First-principles data

At the DFT-PBE level, ZrSi₃O₈ (Fmm2) (uniaxial strain ε = -3% along [001]) shows a theoretical minimum vertical band gap of 4.959 eV.

According to DFT-HSE06, AlCdS₂Cl (P2/m) has a theoretical bandgap energy of 2.50 eV.

At the DFT-r2SCAN level, Ca₃Os₂MnO₉ (calcium osmium manganese oxide) (Cmcm) shows a net spin moment of 0.00 μ_B/atom.

At the DFT-r2SCAN level, PtNiSi2 (Pmc21) (+2.4% uniaxial strain along [010]) shows an electronic DOS in a window of about ±0.2 eV centered on the Fermi energy of 0.264 states/eV per atom, a total energy per atom referenced to zero strain of 4.677 meV/atom and a σ_uniaxial (tensile > 0) of 4.425 GPa.

According to DFT-r2SCAN, the Ru-Co compound RuCo₁₁ (Pmm2) (remark: doubtful: it includes the strain energy of another functional's geometry) has an E_f of 0.06 eV atom⁻¹.

According to DFT (LDA), CdSn₅Se₆ (cadmium tin selenide) (Cmm2) (uniaxial strain ε = +1% along [010]) has an electronic DOS in a window of about ±0.4 eV centered on the Fermi energy of 0.185 states/eV per atom.

According to DFT-r2SCAN, Cd₂Si₂As₃I₃ (Cm) (remark: doubtful: it includes the strain energy of another functional's geometry) has an E_f of -0.15 eV atom⁻¹.

According to SevenNet-l3i5 (machine-learned potential), Ce₃ZrO₈ (cerium zirconium oxide) (C2/m) (under 20 GPa) has a V/N of 11.9 A^3/atom.

According to DFT-PBEsol, Ni3Cu3Al2 (P-4m2) (-1% biaxial strain in the (110) plane) has an electronic DOS in a window of about ±0.2 eV centered on the Fermi energy of 0.338 states/eV per atom, a total energy per atom referenced to zero strain of 2.312 meV/atom and a mean in-plane normal stress in the tension-positive convention of -3.265 GPa.

According to DFT-PBE, a two-dimensional crystal of ZrSnTe₄ (zirconium tin telluride) (strained +1.6% along both in-plane axes) has an E_vac − EF of 5.36 eV.

According to SevenNet-0 (machine-learned potential), GaInPAs (P3m1) has a V/N of 24.9 A^3/atom.

At the WC+SOC level, GaAlPAs (R3m) (+0.5% biaxial strain in the (11-20) plane) shows a theoretical minimum vertical band gap of 1.132 eV.

According to DFT-PBEsol, MoVSe₄ (molybdenum vanadium selenide) (Pc) has a V/N of 19.7 A^3/atom.

According to DFT-PBE, RuRh (C2/m) has a V/N of 13.9 A^3/atom.

According to DFT-PBEsol, a sheet of Cd2SSe (on the lattice of Sn2SSe) has a lowest zone-centre optic mode frequency (negative when imaginary) of -106.8 cm^-1.

According to DFT-PBEsol, ScBiMn2O6 (R3) (+3.6% uniaxial strain along [0001]) has a net spin moment of 0.80 μ_B/atom.

At the vdW-DF2 level, VPtSi (F-43m) shows an electronic DOS in a window of about ±0.2 eV centered on the Fermi energy of 0.799 states/eV per atom, a mean magnitude of the group velocity on the Fermi surface of 1.567 10⁵ m/s, a spin polarization near EF of 99.85 % and a largest on-site spin moment of 1.048 μB.

At the DFT-PBE level, cubic antiperovskite SnCa₃O (uniaxial strain ε = +2.25% along [001]) shows a total energy per atom referenced to zero strain of 2.934 meV/atom and a σ_uniaxial (tensile > 0) of 1.958 GPa.

Experiment gives unstrained FeAs (Pnma) a volume of 13.82 Å³/atom (diffraction). At the SevenNet-l3i5 (machine-learned potential) level, MnP-type FeAs (Pnma) (-1.5% biaxial strain in the (100) plane) shows a V/N of 13.3 A^3/atom.

At the LAK level, Sr2ScBiO6 (P4/mmm) (remark: doubtful: the gap is so narrow that the bands may be crossed or inverted) shows a theoretical minimum vertical band gap of 0.264 eV.

According to PET-OMAD-S (machine-learned potential), TiWO₅ (titanium tungsten oxide) (Pmc2₁) (-1% biaxial strain parallel to (001)) has a V/N of 16.1 A^3/atom.

According to rSCAN, the Co-Pt-Ni compound Co₃Pt₂Ni₃ (P4̄m2) (+0.8% biaxial strain parallel to (001)) has a V/N of 12.1 A^3/atom.

According to DFT-r2SCAN, Sr₂RuBiO₆ (strontium ruthenium bismuth oxide) (P4/mmm) has a net spin moment of 0.26 μ_B/atom.

According to MACE-MPA-0 (machine-learned potential), Ta₃Nb₂C₅ (tantalum niobium carbide) (C2/m) has a lowest zone-centre optic mode frequency (negative when imaginary) of 97.16 cm^-1.